Calculated properties

Crystal & Space group & Case & Theory & Computed bandgap [eV] & observed \\
\hline
NbTaO$_{2}$Br$_{4}$I$_{2}$ & Cm, #8 & - & rVV10 & 0.9 & - \\
Ga9NAs8 & P31m & +2.4% biaxial strain in the (10-10) plane & PBEsol & 0.0 & - \\
CuBiSeO & P4/nmm, #129 & - & r2SCAN0 & 2.1 & band gap 0.84 eV (tetragonal ZrSiCuAs-type, powder, UV-Vis-NIR diffuse reflectance) \\
Sc2YGaN4 & R3m & - & CAM-B3LYP & 4.7 & - \\
Au$_{2}$Pt$_{3}$ & P$\bar{3}$m1, #164 & (11$\bar{2}$0) plane strained biaxially by +1% & LDA & 0.0 & - \\
Mo6RuAlC4 & P-6m2 & - & HSE06 & 0.0 & - \\
RbAuSe & Cmcm & - & HSE06 & 2.7 & - \\
Pb3CdTe4 & Pmmm & -1% biaxial strain in the (001) plane & HSE06 & 0.0 & - \\